First-principles data

formula  space group  system  method  remark  mean atomic volume [Å³ per atom]  lab value
PbPd5As  P4/mmm  biaxially strained by -2.4% in the (001) plane  DFT-LDA  -  15.7  -
C3H12GaN  R3m  at p = 8 GPa  BEEF-vdW  -  7.2  C3H12GaN (R3m) at ambient pressure: volume = 9.78 Å³/atom (150 K, diffraction)
ordered TiV2Mo0.5W0.5Ge2  Cm  -  HSE06 hybrid DFT  -  14.8  -
ordered Ge0.125Si0.875  P-4m2  -  WC  -  20.4  -
FeCo3Si2  C2/m  -  MACE-MPA-0 (machine-learned potential)  doubtful  10.9  -
ZrTeS4  P2/m  -  r2SCAN+D3(BJ)  -  23.7  -
ZnLi3Ir8Ge4  I4/mmm  -  r2SCAN meta-GGA  -  13.2  -
Cs2NaScCl6 double perovskite  Fm-3m  +2% biaxial strain in the (001) plane  r2SCAN meta-GGA  -  29.9  -
InCaI3  R3m  -  DFT (PBEsol)  -  45.5  -
Au2SiSe3  Cmc21  -  DFT (PBEsol)  -  25.3  -
Al5IrPdSr  Imm2  -  PET-OMat-S (machine-learned potential)  -  19.2  -
SnZr2C MAX phase  P63/mmc  -  SG4  -  17.6  -
In3PAs2  Imm2  biaxially strained by +0.8% in the (001) plane  r2SCAN meta-GGA  -  27.7  -
CdAu2GeS4  I-42m  -  DFT (PBEsol)  -  22.3  -
InSeCl7  P1  -  HSE06+D3  -  30.6  -
GaRuH6  R-3  -  DFT (PBEsol)  -  7.2  -
Al2Ca6O  Fm-3m  -  HISS  -  27.1  -
In2Si2O7  Fd-3m  at 15 GPa  r2SCAN meta-GGA  -  9.1  In2Si2O7 (C2/m) at ambient pressure: volume = 11.89 Å³/atom (300 K, diffraction)
NiCo2MoSi5  Cm  uniaxial strain ε = +1% along [001]  DFT (PBEsol)  -  13.2  -
C3H5ClN2O  P21/c  -  r2SCAN+rVV10  -  10.1  volume = 10.48 Å³/atom (173 K, diffraction)
Ga4BP4Sb  R3m  -  DFT (PBEsol)  -  19.8  -
ordered Al0.5Ga0.5N  P3m1  -  DFT (PBEsol)  -  10.9  -
Li4SrP2  Cmmm  -  rev-vdW-DF2  -  18.9  -
ordered GaSb2P2.5As0.5  P3m1  -  PET-OMAD-S (machine-learned potential)  -  28.1  -
HfSrBaS4  Cmmm  biaxially strained by -0.5% in the (001) plane  r2SCAN meta-GGA  -  26.6  -
ZnIrBa2O6  Fm-3m  -  SCAN+rVV10  -  13.1  -
Al2Ge2O7  C2/c  -  SevenNet-l3i5 (machine-learned potential)  -  11.9  volume = 11.39 Å³/atom (diffraction)
α-TeO2  -  -  LAK  -  15.4  volume = 14.66 Å³/atom (diffraction)
Cd6SrAs2  P4/mmm  at p = 3 GPa  DFT (PBEsol)  -  21.3  -
Mn3TaZr2  P4/mmm  uniaxial strain ε = +1.6% along [001]  optPBE-vdW  -  15.7  -
AgTePSe  R3m  -  DFT (PBEsol)  -  26.8  -
Ni2CuCo7  P3m1  -  MACE-MPA-0 (machine-learned potential)  -  11.0  -